Calculated properties

Q: What does HSEsol give for TiSiC₂ in P6₃mc (at a pressure of 5 GPa)?
A: The calculated lowest direct band-gap energy E_dir is 1.652 eV.

Task: estimate the PBEsol result for zinc-blende HfC in F-43m.
Answer: calculated lowest direct band-gap energy E_dir 0.210 eV

Q: What does r²SCAN give for ordered In₀.₂₅Ga₀.₇₅Sb in Amm2 (at a pressure of 1 GPa) (remark: doubtful: the gap is so narrow that the bands may be crossed or inverted)?
A: The calculated lowest direct band-gap energy E_dir is 0.091 eV.
In experiments on In0.25Ga0.75Sb (alloy, F-43m) at ambient pressure, the band gap is 0.5 eV (polycrystal, 300 K, electrical and optical).

Q: What does HSE06@PBE give for ordered Hf₀.₂₅Zr₀.₇₅O₂ in P4̄m2 (+3% (001) biaxial strain)?
A: The calculated lowest direct band-gap energy E_dir is 5.638 eV.

Q: What does PBE give for Al₅BN₆ in R3 (+1% (0001) biaxial strain)?
A: The calculated lowest direct band-gap energy E_dir is 4.214 eV.

Q: What does HSEsol give for K2Sb2ZrS6 in P-3?
A: The calculated lowest direct band-gap energy E_dir is 2.214 eV.

Task: estimate the HSE06+D3(BJ) result for ordered CsCl₀.₅Br₀.₅ in P4/mmm.
Answer: calculated lowest direct band-gap energy E_dir 5.641 eV

Q: What does PBE give for SiO₂ in P6₃22 (+2.4% (0001) biaxial strain)?
A: The calculated lowest direct band-gap energy E_dir is 5.395 eV.
As measured, unstrained SiO2 (P42/mnm) has an optical gap of 8.75 eV (single crystal, 290 K, optical absorption threshold).